First-principles data

crystal & space group & case & theory & formation energy per atom [eV/atom] & experiment \\
\hline
Na$_2$CdSe$_2$ & #72 & - & r²SCAN+rVV10 & -1.03 & - \\
PNH$_3$Cl$_3$ & #11 & - & r²SCAN+D4 & -0.59 & - \\
Pd$_3$AuSn$_2$Sb$_6$ & #148 & - & r2SCAN & -0.24 & - \\
ScPdSn & #62 & - & PBE & -0.81 & - \\
Na$_2$MnFeH$_6$ & #225 & - & PBE & -0.02 & - \\
Sr$_2$BiUTe$_2$ & #12 & - & PBE & -1.02 & - \\
CaThF$_6$ & #187 & - & PBE0 & -4.15 & - \\
CsCrBr$_2$Cl$_2$ & #15 & - & PBE & -1.31 & - \\
Sr2CoMoO6 & Fm-3m, cubic & - & r²SCAN+U & -2.49 & Sr2CoMoO6 (I4/m): formation enthalpy = -2423 kJ/mol (powder, 298.15 K, drop solution calorimetry) \\
Cs$_3$NaS & #194 & - & PBE & -0.57 & - \\
KCuNiF6 & P42/mmc & - & r²SCAN+U & -2.23 & - \\
L12 Fe$_3$Ni & - & - & r2SCAN & 0.02 & - \\
K$_2$NaYBi$_2$ & #72 & - & r²SCAN+rVV10 & -0.73 & - \\
NaZn$_2$InS$_4$ & #166 & - & r2SCAN & -1.02 & - \\
Sr$_2$GaTaO$_6$ (strontium gallium tantalate) & #12 & - & r²SCAN+rVV10 & -3.12 & - \\
ordered AgBr$_{0.5}$Cl$_{0.5}$ & #123 & - & r²SCAN+rVV10 & -0.55 & - \\
AlHTe & #36 & - & r2SCAN & -0.31 & - \\
Y3Si2C2 & Imma & no spin & PBE & -0.61 & - \\
Mn$_4$FeCo$_2$ & #166 & - & r2SCAN & 0.06 & - \\
DyPt2Sb & P6_3/mmc, hexagonal & - & PBE & -0.94 & - \\
ZrRh & #63 & - & r2SCAN & -0.85 & - \\
ordered Cs$_{0.5}$Li$_{0.5}$NH$_2$ & #180 & - & r2SCAN & -0.51 & - \\
BN (boron nitride) & #42 & - & r2SCAN & -1.38 & BN (hexagonal, P63/mmc): formation enthalpy = -1.307 eV/atom (300 K) \\
KLi(N3)2 & I4/mcm & - & r2SCAN & -0.16 & - \\
LiYOTe & #129 & - & r²SCANh & -2.48 & - \\
Au2Al & Pnma & - & r2SCAN & -0.32 & Au2Al (phase not stated): formation enthalpy = -25 kcal/mol, or -0.361 eV/atom (298 K) \\
Ba$_2$Mn$_2$ZnAs$_2$O$_2$ & #139 & - & r2SCAN & -1.55 & - \\
(C$_2$H$_7$N)(C$_2$N$_2$S$_4$) & #1 & - & r²SCAN+D4 & 0.08 & - \\
La$_2$GaGe$_2$ & #71 & - & r2SCAN & -0.78 & - \\
RbB$_3$O$_5$ (rubidium triborate) & #43 & - & PBE & -2.37 & - \\
Na$_2$CrCl$_4$ & #14 & - & PBE & -1.47 & - \\
Cs2BaTe2 & C2/c & - & r2SCAN & -1.48 & - \\